## Ni3TeO6 (R3)
DFT (r2SCAN) results
computed energy band gap: 1.71 eV
experimental value: optical gap 2.6 eV (roughly, the onset of strong interband transitions, at 4.2 and 300 K, from optical transmittance, on a single crystal)

## AlSiSe3 (P-31m)
DD-r2SCANH with spin-orbit coupling results
computed energy band gap: 3.02 eV

## Ba2Cu2CoO2S2 (I4/mmm)
hybrid DFT (HSE06) results
computed energy band gap: 2.36 eV

## BeCdSn2Sb4 (I-42m)
hybrid DFT (HSE06) results
remark: without spin-orbit coupling
computed energy band gap: 0.15 eV

## Sn6SiO8 (F-43m)
r2SCANh results
computed energy band gap: 2.28 eV

## KCuZrS3 (Cmcm)
hybrid DFT (HSE06) results
computed energy band gap: 1.46 eV
experimental value: band gap 1.4 eV (powder, diffuse reflectance)

## Cu2CdSnTe2S2 (Fmm2)
hybrid DFT (HSE06) results
computed energy band gap: 0.56 eV

## Y3BiS6 (P2_1/m)
hybrid DFT (HSE06) results
computed energy band gap: 2.65 eV

## LaMo5O8 (P2_1/c)
hybrid DFT (HSE06) results
computed energy band gap: 0.17 eV

## AgZnGaS3 (C222_1)
hybrid DFT (HSE06) results
computed energy band gap: 2.44 eV

## Cd2MoO4(SeO3) (P2_1)
hybrid DFT (HSE06) results
computed energy band gap: 5.08 eV

## CaMg2N2 (P-3m1)
hybrid DFT (HSE06) results
computed energy band gap: 3.27 eV
experimental value: band gap 3.2 eV (trigonal P-3m1, powder, 300 K, diffuse reflectance)

## Ag2CdSiSeS3 (Pc)
HSE06 with spin-orbit coupling results
computed energy band gap: 2.38 eV

## BaLaCuTe3 (Pnma)
hybrid DFT (HSE06) results
computed energy band gap: 1.41 eV

## Sb2S3 (R-3m)
rev-vdW-DF2 results
computed energy band gap: 0.29 eV
experimental value: Sb2S3 (orthorhombic stibnite, Pnma): band gap 1.7 eV (single crystal, optical absorption)

## Sc2TeO6 (P321)
r2SCANh results
computed energy band gap: 4.76 eV

## ordered ZnTe0.2Se0.8 (I-4)
G0W0 with spin-orbit coupling results
computed energy band gap: 2.40 eV

## W2AlB2 (P4/mbm)
DFT (r2SCAN) results
computed energy band gap: 0.00 eV

## K6Ti2O7 (P2_1/c)
hybrid DFT (HSE06) results
computed energy band gap: 4.95 eV

## YSb3S6 (P2_1/m)
HSE06 with spin-orbit coupling results
computed energy band gap: 1.47 eV

## Sc2Te3 (R-3m)
hybrid DFT (HSE06) results
computed energy band gap: 1.21 eV

## In2Se2S (P6_1)
hybrid DFT (HSE06) results
computed energy band gap: 2.11 eV

## SiSe (Pnma)
hybrid DFT (HSE06) results
computed energy band gap: 0.00 eV

## tetragonal CsReO4 (I4_1/a)
an optimally tuned hybrid with spin-orbit coupling results
computed energy band gap: 7.56 eV

## Ba3Ga4O9 (P-1)
hybrid DFT (HSE06) results
computed energy band gap: 4.68 eV

## BaLa2PtO5 (P4/mbm)
DD-RSH-CAM with spin-orbit coupling results
computed energy band gap: 4.38 eV

## Cs2WO4 (Pnma)
r2SCAN+rVV10 results
computed energy band gap: 5.60 eV

## Cd4TeSeS2 (I-42m)
G0W0 with spin-orbit coupling results
computed energy band gap: 1.68 eV

## NaSbI4 (C2/m)
r2SCAN+rVV10 results
computed energy band gap: 1.65 eV

## Cs2KCrCl6 (Fm-3m)
hybrid DFT (HSE06) results
computed energy band gap: 4.15 eV

## Hg3(AsO4)2 (P2_1/c)
hybrid DFT (HSE06) results
computed energy band gap: 2.63 eV

## YZnPO (R-3m)
DD-r2SCANH with spin-orbit coupling results
computed energy band gap: 2.21 eV